Calculated properties

PET-MAD-S 1.6 (machine-learned potential) run on Li2SrCaSb2 (P-3m1) (remark: without LO-TO splitting) finished: highest Γ-point phonon frequency = 375 1/cm
WC run on CdSnTe2 (R-3m) (remark: doubtful: it includes the strain energy of another functional's geometry) finished: formation energy from the elements = -0.3 eV per atom
r²SCAN+rVV10 run on Ti3STe5 (P3m1) finished: C33 = 33.82 GPa, C44 = 12.66 GPa, Poisson's ratio (Hill) = 0.230
GGA-PBEsol run on RbNa2P (Fm-3m) finished: average volume per atom = 24 Å³ per atom
PET-OMAD-S (machine-learned potential) run on Sc2HfN3 (Immm) finished: average volume per atom = 11 Å³ per atom
PET-OMat-S (machine-learned potential) run on TaCuCo4 (F-43m) finished: aggregate compressional wave velocity VP = 5.163 km/s, S-wave velocity of the polycrystalline material = 2.661 km/s, Debye temperature (elastic) = 387.6 K
PET-MAD-S 1.6 (machine-learned potential) run on Ti4TaPd3 (P4/mmm) finished: average volume per atom = 16 Å³ per atom
HSE run on CdNbPt2 (P4/mmm) finished: near-Fermi-level density of states (DOS, window half-width ≈ 0.2 eV) = 0.291 states/eV per atom, mean Fermi velocity ⟨vF⟩ = 8.054 10⁵ m/s
MS0 run on CaCuSb (P63/mmc) finished: average volume per atom = 23 Å³ per atom [lab value: volume 23.29 Å³/atom (diffraction)]
r²SCAN run on MgCdZn2S4 (P-42m), -1% biaxial strain in the (001) plane finished: E_strain = 0.983 meV atom⁻¹, mean in-plane stress σ∥ (positive = tensile) = -0.735 GPa
rev-vdW-DF2 run on 3R-tungsten diselenide (R3m), +0.5% biaxial strain parallel to (0001) finished: ε⊥ (normal to the (0001) plane) = -0.370 %
GLLB-SC run on SrAsH (R3m) finished: me* = 0.41 mₑ
HSE06+D3 run on H3OBr (R3m) finished: lowest zone-center optical phonon frequency (negative if imaginary) = 155.9 1/cm
PET-MAD-S 1.6+D3(BJ) (machine-learned potential) run on CaMgBiBr (R-3m) (remark: without LO-TO splitting) finished: highest Γ-point phonon frequency = 243 1/cm
HSE run on Cd3Pt4Al (I4/mmm) finished: theoretical band gap = 0.0 eV
r²SCAN run on Pb4Sb2O (I4/mmm) finished: formation energy from the elements = -0.3 eV per atom
rVV10 run on ZnN6 (P21/c), +0.5% biaxial strain parallel to (100) (remark: without LO-TO splitting) finished: highest Γ-point phonon frequency = 2178 1/cm
r²SCAN+rVV10 run on Ta2Se (P4/nmm) finished: theoretical band gap = 0.0 eV [lab value: band gap 0 eV (a metal, no gap)]
LDA run on BaLa2Se4 (Fd-3m) (remark: doubtful: it includes the strain energy of another functional's geometry) finished: formation energy from the elements = -1.9 eV per atom
sX-LDA run on AuIn (Pm-3m) finished: theoretical band gap = 0.0 eV [lab value: AuIn (phase not stated): band gap 0 eV (a metal, no gap)]
r²SCAN run on TaNiCuSi2 (I-4m2) finished: formation energy from the elements = -0.3 eV per atom
r²SCAN run on MnNiGa (P63/mmc) finished: near-Fermi-level density of states (DOS, window half-width ≈ 0.2 eV) = 0.393 states/eV per atom, spin polarization P close to the Fermi level = -3.07 %, largest local magnetic moment (spin contribution) = 3.832 Bohr magnetons
WC run on RbC2N2Br (C2/m), -2.25% biaxial strain parallel to (001) (remark: doubtful) finished: E_strain = 1.143 meV atom⁻¹, mean in-plane stress σ∥ (positive = tensile) = -0.208 GPa
HSE run on KLiTe (Pnma) finished: theoretical lowest direct band-gap energy E_dir = 3.333 eV